{"formula": "B₂CsIr₂", "sg": "I4/mmm, #139", "xc": "r2SCAN+rVV10", "total magnetic moment per atom [μB/atom]": 0.00}
{"formula": "L10 CoPt", "xc": "r2SCAN meta-GGA", "total magnetic moment per atom [μB/atom]": 1.23, "measured": "net moment = 1.2 μB/atom"}